Computed values

At the GGA-PBEsol level, Te in Pm-3m (at 1.5 GPa) (remark: doubtful) shows a resistivity at 300 K of 11.5 μΩ cm.
According to r²SCAN, tetragonal Cs$_2$SnCl$_2$I$_2$ in I4/mmm (+0.8% biaxial strain parallel to (100)) has a volume of 43.6 Å³/atom.
According to r²SCAN, trigonal Ag$_3$AuInSn in P3m1 (keeping the Pd$_3$AuInSn lattice) has a mean distance to the nearest neighbour of 2.765 Å and a mean distance from the Ag site to its first shell of neighbours of 2.944 Å.
At the GGA-PBEsol level, Ba1 Fe1 O6 Se1 in P312, no. 149 shows a bulk modulus of 111 GPa.
According to DFT-LDA, rhombohedral Sr$_2$IrGe in R3m (keeping the Sr$_2$NiGe lattice) has a density of states within about 0.2 eV of the Fermi level of 0.870 states/eV per atom and a mean Fermi velocity of 3.428 10⁵ m/s.
According to r2SCAN+D3(BJ), trigonal NaLi$_2$AcP$_2$ in P$\bar{3}$m1 (-4.5% biaxial strain parallel to (0001)) has a lowest optical phonon at the zone centre (negative if imaginary) of 111.0 cm⁻¹.
According to GGA-PBEsol, tetragonal Ba$_2$MnZn$_2$As$_2$O$_2$ in I4/mmm (-1% biaxial strain parallel to (001)) has a calculated band gap of 0.00 eV.
At the PET-MAD-S 1.6 (machine-learned potential) level, AgZrSe2 in P-3m1 (remark: without LO-TO splitting) shows a highest zone-center phonon of 211 cm-1.
According to MS-PBEl, cubic Ta$_3$In in Pm$\bar{3}$n has a density of states within about 0.2 eV of the Fermi level of 1.384 states/eV per atom.
At the GW (G₀W₀@r2SCAN) level, MgAl2Se4 in Fd-3m shows a calculated band gap of 2.96 eV.
According to r²SCAN, LiMgTeI in R3m has a volume of 33.4 Å³/atom.
Experimentally, ZrPdSn (F-43m) has a volume of 21.05 Å³/atom (diffraction). According to PET-OMAD-S (machine-learned potential), ZrPdSn in F-43m has a volume of 20.9 Å³/atom.
At the HSE level, monoclinic NbCu in P2/m shows a calculated band gap of 0.00 eV.
According to PET-OMAD-S (machine-learned potential), rhombohedral ordered Cd$_{0.25}$Zn$_{0.75}$Se in R3m (+1.2% biaxial strain parallel to (11$\bar{2}$0)) has an energy relative to the unstrained cell of 2.232 meV/atom and a mean in-plane stress, positive in tension of 1.250 GPa.
According to r²SCAN, CaMgO2 in Pmmn (+2.4% biaxial strain in the (001) plane, other dimensions held) (remark: without LO-TO splitting) has a highest zone-center phonon of 525 cm-1.
According to GGA-PBEsol, trigonal B$_3$PAsSb in P3m1 has an elastic constant C13 of 42.93 GPa, an elastic constant C33 of 327.4 GPa, an elastic constant C44 of 103.0 GPa, a Poisson's ratio (Hill average) of 0.166, a Vickers hardness (empirical estimate) of 17.25 GPa and a longitudinal speed of sound in a polycrystal of 7.534 km/s.
At the GGA-PBEsol level, rhombohedral Rb$_3$LaCl$_6$ in R$\bar{3}$ shows a volume of 37.2 Å³/atom.
According to GGA-PBEsol, half-Heusler YPtSb has a shear modulus (Hill average) of 53.12 GPa, a Young's modulus (Hill average) of 137.3 GPa, an elastic constant C11 of 179.6 GPa, an elastic constant C12 of 75.66 GPa, an elastic constant C44 of 53.89 GPa and a highest zone-centre vibration of the computed cell of 205.7 cm⁻¹.
According to r2SCAN+D3(BJ), trigonal Hf$_3$SSe$_4$Te in P3m1 (-1% strain applied along the [11$\bar{2}$0] axis) has a volume of 25.4 Å³/atom.
According to HSE, TaTi2 in Cmmm has a calculated band gap of 0.00 eV.
According to GGA-PBEsol, orthorhombic Rb$_2$K$_3$NaO$_2$Te in Pmm2 (remark: doubtful) has a mean electronic relative permittivity of 3.747 and a long-wavelength refractive index (mean over directions) of 1.936.
At the GAM level, tetragonal Zr$_2$Ti$_3$MoC$_6$ in P4/mmm shows a volume of 11.1 Å³/atom.
According to r²SCAN, monoclinic Sr$_2$Sc$_3$InO$_8$ in Cm has a volume of 12.8 Å³/atom.
At the r²SCAN level, hexagonal Na$_3$Ca$_3$P$_2$Sb in P$\bar{6}$2m shows a highest zone-centre vibration of the computed cell of 248.0 cm⁻¹.
According to GGA-PBEsol, YNi2Ge2 in I4/mmm has a resistivity at 300 K of 22.6 μΩ cm.
At the GGA-PBEsol level, CaB2ZrS3O3 in P1 shows a hole mass (harmonic mean over directions) of 1.125 m_e, a shear modulus (Hill average) of 35.77 GPa, a Young's modulus (Hill average) of 91.74 GPa, a Poisson's ratio (Hill average) of 0.282 and a longitudinal speed of sound in a polycrystal of 5.973 km/s.
According to SevenNet-l3i5 (machine-learned potential), rhombohedral Sb$_3$Se$_2$ in R$\bar{3}$m (-1.2% biaxial strain parallel to (0001)) has an energy relative to the unstrained cell of 1.591 meV/atom and a mean in-plane stress, positive in tension of -0.742 GPa.
At the WC level, TaCo5 in Cmmm (on the lattice of TaRh5) shows a density of states within about 0.2 eV of the Fermi level of 1.265 states/eV per atom, a spin polarisation near the Fermi level of -67.97 % and a largest spin moment on one atom of 1.630 μB.
At the GGA-PBEsol level, tetragonal MgRh$_2$AgB in P4/mmm shows a density of states within about 0.2 eV of the Fermi level of 0.172 states/eV per atom, a shear modulus (Hill average) of 65.50 GPa, a Young's modulus (Hill average) of 173.6 GPa, an elastic constant C11 of 343.4 GPa, an elastic constant C12 of 114.1 GPa and an elastic constant C13 of 71.19 GPa.
At the GAM level, ScTiP in P4/nmm shows a density of states within about 0.4 eV of the Fermi level of 0.798 states/eV per atom.
At the r²SCAN level, tetragonal ZrV$_2$N in P4/nmm (keeping the ZrTa$_2$N lattice) (remark: doubtful) shows a resistivity from phonons at 300 K (in the basal plane) of 254.4 μΩ cm, a resistivity from phonons at 300 K (along c) of 289.1 μΩ cm, an electron-phonon coupling constant λ of 2.072 and an electrons' mean free path at 300 K of 0.726 nm.
At the HISS level, monoclinic CuPtAg$_4$ in C2/m shows a volume of 16.3 Å³/atom.